Simulation summary

We ran LDA on Ba3Ca3Bi2SbH3 [#155] and found that its calculated direct gap Eg,dir is 0.654 eV.
When RbAgZnO2 [#107] (lattice parameters set to RbKZnO2 values) is calculated with BLYP, the calculated direct gap Eg,dir is 0.272 eV.
We ran HSE06 on ScBiSb2Te6 [#160] and found that its calculated direct gap Eg,dir is 0.823 eV.
When CsRb2MgBr5 [#71] ((100) plane strained biaxially by -1.5%) is calculated with DD-r2SCANH+SOC, the calculated direct gap Eg,dir is 6.810 eV.
We ran TASK on Li2SrPbSb2 [P-3m1] and found that its calculated direct gap Eg,dir is 1.451 eV.
When Ga4SiO8 [#12] is calculated with r²SCAN, the calculated direct gap Eg,dir is 3.428 eV.
We ran B3LYP on ScInAl2N4 [#166] (ε_biax = -3.6% in the (0001) plane, all other strains zero) and found that its calculated direct gap Eg,dir is 3.818 eV.
We ran LDA on Li2CdGeSe2Te2 [#42] ((010) plane strained biaxially by -1%) and found that its calculated direct gap Eg,dir is 0.498 eV.
When BaCu2GeS3Se [#1] (ε_biax = +2% in the (100) plane, all other strains zero) is calculated with r²SCAN, the calculated direct gap Eg,dir is 1.144 eV.
When SnGeO2 [#99] ((001) plane strained biaxially by -1.5%) is calculated with HSE12, the calculated direct gap Eg,dir is 3.023 eV.
We ran HSE06 on Sn3Pb5O12 [#1] ((001) plane strained biaxially by +0.5%) and found that its calculated direct gap Eg,dir is 1.798 eV.
When ZrS2 [#166] (ε_biax = +3% in the (0001) plane, all other strains zero) is calculated with GW (G0W0 from r2SCAN), the calculated direct gap Eg,dir is 2.572 eV.
When SeO3 [#52] is calculated with LDA, the calculated direct gap Eg,dir is 0.910 eV.
We ran DD-r2SCANH on Ga2AlP3 [#119] (ε_biax = +3% in the (001) plane, all other strains zero) and found that its calculated direct gap Eg,dir is 2.337 eV.
We ran HSE06 on RbLi2ScP2 [P-3m1] and found that its calculated direct gap Eg,dir is 1.657 eV.
Experimentally, TlCl (CsCl structure, Pm-3m) has a smallest direct gap of 3.41 eV (4.2 K, X6+ to X6-). When TlCl [#63] is calculated with r2SCAN+rVV10, the calculated direct gap Eg,dir is 2.658 eV.
In experiments on unstrained AlAs (F-43m), the smallest direct gap is 3.02 eV. We ran r²SCAN on zinc-blende AlAs [F-43m] (+2% biaxial strain in the (111) plane) and found that its calculated direct gap Eg,dir is 2.192 eV.
When MgZnS2 [#166] is calculated with RS-DDH, the calculated direct gap Eg,dir is 3.801 eV.
When GaAlPSb [#156] is calculated with HISS+SOC, the calculated direct gap Eg,dir is 0.940 eV.
When CsRb2Au3As2 [R-3m] is calculated with evGW0@r2SCAN, the calculated direct gap Eg,dir is 1.906 eV.
When isokite (CaMgPO4F) is calculated with SCAN+rVV10, the calculated direct gap Eg,dir is 6.447 eV.
We ran SCAN on CaAgSeI [#166] (lattice parameters set to CaAgTeI values) and found that its calculated direct gap Eg,dir is 1.775 eV.
We ran HSE06 on Ag2B2STe2Se [#5] and found that its calculated direct gap Eg,dir is 1.803 eV.
We ran LAK on Al2NP [#156] (external pressure of 1.5 GPa) and found that its calculated direct gap Eg,dir is 0.159 eV.
When K3Sc3Se2STe3 [#8] (-0.8% uniaxial deformation along [100]) is calculated with HISS, the calculated direct gap Eg,dir is 2.720 eV.
When Mo2Se3Te (alloy, P63/mmc) is measured, the optical gap is 1.42 eV (1 layer, photoluminescence peak). We ran SCAN+rVV10 on Mo2Se3Te [#187] and found that its calculated direct gap Eg,dir is 0.807 eV.
When ScGaAl2N4 [Pmm2] is calculated with GAM, the calculated direct gap Eg,dir is 2.869 eV.
We ran HSE06+D3 on Se5S3 [#1] (external pressure of 4 GPa) and found that its calculated direct gap Eg,dir is 2.145 eV.
When LiTiRhPb [F-43m] (at 2.5 GPa) is calculated with DD-r2SCANH, the calculated direct gap Eg,dir is 1.797 eV.
We ran PBEsol0 on SrMgSe2 [#166] ((0001) plane strained biaxially by +1%) and found that its calculated direct gap Eg,dir is 3.600 eV.
We ran r2SCAN+D3(BJ)+SOC on HgCd2SSe2 [#156] and found that its calculated direct gap Eg,dir is 0.269 eV.
We ran HSE06 on LiCdBiF6 [#143] and found that its calculated direct gap Eg,dir is 6.554 eV and its hole effective mass mh* harmonically averaged over directions is 1.603 m_e.